Experimentally, CrAgS2 (R3m) has an ordered moment of 2.66 μB (for Cr, at 1.5 K, by neutron diffraction, on a powder). At the DFT-PBE level, CrAgS₂ [R3m, #160] (+1% uniaxial strain parallel to [0001]) shows a maximum local spin moment of 2.716 Bohr magnetons, a strain-induced change in total energy of 0.604 meV atom⁻¹ and a uniaxial tensile stress (negative in compression) of 1.144 GPa. At the DFT-PBEsol level, ZrSrO₃ [Amm2, #38] (remark: doubtful) shows a mh* (harmonic average over directions) of 1.276 m_e. According to HSE06@PBE, NaKH₂Te₂ [Pm, #6] (+3.6% [010] uniaxial strain, lateral dimensions fixed) has a computed smallest valence-to-conduction band gap at the same k-point of 2.866 eV. According to WC, CrMo₅Zr₂N₈ [P2/m, #10] (at p = 6 GPa) has an average DOS within approximately ±0.4 eV of the Fermi level of 0.456 states/eV per atom.